## FeCoB2 (P21/m)
DFT (r2SCAN) results
maximum atomic magnetic moment μ_max: 1.88 Bohr magnetons
magnetization: 0.00 T
absolute DOS spin polarization at EF: 0.00 %
energy advantage of parallel spin alignment over the best alternative arrangement: -46 meV per magnetic atom

## Fe3Si (Fm-3m)
DFT (r2SCAN) results
maximum atomic magnetic moment μ_max: 2.65 Bohr magnetons
magnetization: 1.72 T
absolute DOS spin polarization at EF: 40 %
energy advantage of parallel spin alignment over the best alternative arrangement: 80 meV per magnetic atom
expt.: ordered moment = 2.4 μB (for Fe), saturation magnetisation = 1.24 T

## Ti5Te8 (C2/m)
DFT (r2SCAN) results
maximum atomic magnetic moment μ_max: 0.70 Bohr magnetons
magnetization: 0.00 T
absolute DOS spin polarization at EF: 0.00 %
energy advantage of parallel spin alignment over the best alternative arrangement: -6 meV per magnetic atom

## Ga4Co3Li (Pmmm)
DFT (r2SCAN) results
maximum atomic magnetic moment μ_max: 1.01 Bohr magnetons
magnetization: 0.00 T
absolute DOS spin polarization at EF: 0.00 %
energy advantage of parallel spin alignment over the best alternative arrangement: -5 meV per magnetic atom

## Ni4Fe5 (I4/mmm)
DFT (r2SCAN) results
maximum atomic magnetic moment μ_max: 2.95 Bohr magnetons
magnetization: 1.94 T
absolute DOS spin polarization at EF: 58 %
energy advantage of parallel spin alignment over the best alternative arrangement: 34 meV per magnetic atom

## PuY4Se5 (Immm)
DFT (r2SCAN) results
maximum atomic magnetic moment μ_max: 5.15 Bohr magnetons
magnetization: 0.00 T
absolute DOS spin polarization at EF: 0.00 %
energy advantage of parallel spin alignment over the best alternative arrangement: -35 meV per magnetic atom

## PbFe2Sc6 (Immm)
DFT (r2SCAN) results
maximum atomic magnetic moment μ_max: 2.11 Bohr magnetons
magnetization: 0.09 T
absolute DOS spin polarization at EF: 2 %
energy advantage of parallel spin alignment over the best alternative arrangement: 12 meV per magnetic atom

## NiFe5 (Cmmm)
DFT (r2SCAN) results
maximum atomic magnetic moment μ_max: 3.03 Bohr magnetons
magnetization: 2.44 T
absolute DOS spin polarization at EF: 48 %
energy advantage of parallel spin alignment over the best alternative arrangement: 101 meV per magnetic atom

## CrSc2C3 (Pbam)
DFT (r2SCAN) results
maximum atomic magnetic moment μ_max: 1.04 Bohr magnetons
magnetization: 0.19 T
absolute DOS spin polarization at EF: 15 %
energy advantage of parallel spin alignment over the best alternative arrangement: 6 meV per magnetic atom

## AlFe3Mn4 (Immm)
DFT (r2SCAN) results
maximum atomic magnetic moment μ_max: 3.41 Bohr magnetons
magnetization: 0.00 T
absolute DOS spin polarization at EF: 0.00 %

## LaSi (lanthanum monosilicide) (Cmcm)
DFT (r2SCAN) results
maximum atomic magnetic moment μ_max: 0.16 Bohr magnetons
magnetization: 0.00 T
absolute DOS spin polarization at EF: 0.00 %
energy advantage of parallel spin alignment over the best alternative arrangement: -14 meV per magnetic atom

## Ba3KN (P6_3/mmc)
DFT (r2SCAN) results
maximum atomic magnetic moment μ_max: 0.06 Bohr magnetons
magnetization: 0.00 T
absolute DOS spin polarization at EF: 0.00 %

## cubic strontium cobaltate
DFT (r2SCAN) results
maximum atomic magnetic moment μ_max: 2.28 Bohr magnetons
magnetization: 0.64 T
absolute DOS spin polarization at EF: 62 %
energy advantage of parallel spin alignment over the best alternative arrangement: 35 meV per magnetic atom
expt.: ordered moment = 2.5 μB (cubic perovskite, single crystal, for Co, high-pressure synthesis), saturation moment per atom = 0.5 μB (cubic perovskite)

## Au4Cr (I4/m)
DFT (r2SCAN) results
maximum atomic magnetic moment μ_max: 3.78 Bohr magnetons
magnetization: 0.00 T
absolute DOS spin polarization at EF: 0.00 %
energy advantage of parallel spin alignment over the best alternative arrangement: -98 meV per magnetic atom
expt.: ordered moment = 3.2 μB (Au4X structure, for Cr, literature magnetic measurement)

## MnNi2 (I41/amd)
DFT (r2SCAN) results
remark: the magnetic order is undecided
maximum atomic magnetic moment μ_max: 3.56 Bohr magnetons
magnetization: 1.646 T
absolute DOS spin polarization at EF: 35 %
energy advantage of parallel spin alignment over the best alternative arrangement: 2 meV per magnetic atom

## Fe4Pt (I4/m)
DFT (r2SCAN) results
maximum atomic magnetic moment μ_max: 2.96 Bohr magnetons
magnetization: 2.20 T
absolute DOS spin polarization at EF: 54 %
energy advantage of parallel spin alignment over the best alternative arrangement: 128 meV per magnetic atom